Calculated properties

When trigonal Hg₃Mg₆SeS₅Te₃ (space group P31m, No. 157) is calculated with PET-OMat-S (machine-learned potential), the volume per atom is 27.9 Å^3/atom.
When cubic MgAgSn (space group F4̄3m, No. 216) is calculated with DFT (r2SCAN), the volume per atom is 22.7 Å^3/atom.
We ran PET-OMat-S (machine-learned potential) on rhombohedral Au₂Cu₃InSn₆ (space group R3̄, No. 148) and found that its volume per atom is 22.4 Å^3/atom.
We ran DFT-PBEsol on trigonal YScCu₂Ga₂ (space group P3̄m1, No. 164) and found that its volume per atom is 17.3 Å^3/atom.
We ran EAM (force field) on cubic Ni₃PdAl₄Pb₄ (space group P4̄3m, No. 215) and found that its volume per atom is 22.3 Å^3/atom.
We ran DFT (r2SCAN) on tetragonal ScCoPt₂ (space group P4/mmm, No. 123) and found that its volume per atom is 15.0 Å^3/atom.
When orthorhombic Ta₃Pd (space group Cmmm, No. 65) is calculated with EAM (force field) (remark: doubtful: it relaxed to a cell whose proportions differ from the given one's by over 8%), the volume per atom is 17.6 Å^3/atom.
We ran PET-OMat-S (machine-learned potential) on orthorhombic Fe₂CoPtB₂ (space group Fmm2, No. 42) and found that its volume per atom is 9.9 Å^3/atom.
When BaV2CoO8 (space group P-3) is calculated with DFT-PBEsol (remark: doubtful), the volume per atom is 13.5 Å^3/atom.
When orthorhombic ordered PbCd₃Se₂Te₀.₅S₁.₅ (space group Fmm2, No. 42) is calculated with hybrid DFT (HSE06), the volume per atom is 30.9 Å^3/atom.
When CuInSn2 (space group P4/mmm) is calculated with AM05, the volume per atom is 22.2 Å^3/atom.
We ran DFT (LDA) on 1T-titanium disulphide and found that its volume per atom is 17.3 Å^3/atom. In the lab, it shows a volume of 18.96 Å³/atom (diffraction).